DFT results

Crystal, Space group, System, experimental value, Theory, Remark, Formation enthalpy [eV atom⁻¹]
Sr4ZnCdGe4O2S12, P-4, -, -, MACE-MPA-0 (machine-learned potential), -, -1.3
hexagonal GaZnLa, "P63mc, No. 186", -, -, DFT (PBEsol), -, -0.6
orthorhombic GaMn5, "Cmmm, No. 65", -, -, r2SCAN meta-GGA, doubtful: it includes the strain energy of another functional's geometry, 0.2
rhombohedral Hg4Pb3Se2Te5, "R3m, No. 160", -, -, PBEsol+D3(BJ), doubtful: it includes the strain energy of another functional's geometry, 0.0
orthorhombic GaY, "Cmcm, No. 63", -, "formation enthalpy -140 kJ/mol, or -0.74 eV/atom (powder, high-temperature direct synthesis calorimetry)", AM05, doubtful: it includes the strain energy of another functional's geometry, -0.7
Hf2OsAl3, P63/mmc, -, -, AM05, -, -0.6
triclinic C6H12N2S4, "P-1, No. 2", -, -, PBEsol+D3(BJ), -, -0.1
In4N2AsSb, Pmm2, -, -, PET-OMAD-S (machine-learned potential), -, 0.2
monoclinic AsTe2, "C2/m, No. 12", -, -, PET-OMat-S (machine-learned potential), -, 0.0
monoclinic Pb2BaNa2Te4, "C2/m, No. 12", -, -, AM05, doubtful: it includes the strain energy of another functional's geometry, -0.8
Pt2Ni, Immm, spins ferromagnetic, -, RPA@PBEsol, doubtful: it includes the strain energy of another functional's geometry, -0.1
orthorhombic NiMnSrGe2, "F222, No. 22", ordered variant in F222, -, SOGGA, doubtful: it includes the strain energy of another functional's geometry, -0.4
orthorhombic SnZrBa2S6, "Pmn21, No. 31", -, -, DFT (PBEsol), -, -1.5
BaAl2ZrO6, R-3, -, -, r2SCAN meta-GGA, -, -3.4
orthorhombic AlGa2P2As, "Pmm2, No. 25", -, -, AM05, doubtful: it includes the strain energy of another functional's geometry, -0.4
cubic AgCu4Pd, "F-43m, No. 216", -, -, r2SCAN meta-GGA, -, 0.0
cubic Al2Co, "Fm-3m, No. 225", -, -, RPA@r2SCAN, -, -0.2
monoclinic ordered GaP0.25As0.25Sb0.5, "Cm, No. 8", -, -, DFT (PBEsol), -, -0.2
orthorhombic CuNa2Br4, "Cmmm, No. 65", -, -, DFT (PBEsol), -, -1.1
LaAlC, Cmcm, -, -, r2SCAN+SOC, doubtful: it includes the strain energy of another functional's geometry, -0.4
Cr3SnO8, P2, -, -, DFT-LDA, doubtful: it includes the strain energy of another functional's geometry, -2.1
tetragonal Ga5Cu3Ru, "I-4m2, No. 119", -, -, DFT (PBEsol), -, 0.0
hexagonal ReNbSe2Te2, "P-6m2, No. 187", -, -, rev-vdW-DF2, -, -0.2
monoclinic SnHgAg2STe3, "Cc, No. 9", -, -, N12, -, -0.1